## In2Ga2PAs2Sb [Pmm2], +0.8% uniaxial strain along [001]
hybrid DFT (HSE06) results
theoretical direct band gap: 0.600 eV

## Na2TaNbO6 [P4/mmm], shear strain of +1.12% between the [001] and [100] directions
PW91 results
theoretical direct band gap: 2.097 eV

## MgZn2O3 [P3m1], at 12 GPa
DFT (PBEsol) results
theoretical direct band gap: 1.326 eV
observed: MgZn2O3 (alloy, P63mc): band gap 3.99 eV (film, optical transmission)

## ScGaO3 [Pm-3m]
PBE0 results
theoretical direct band gap: 4.312 eV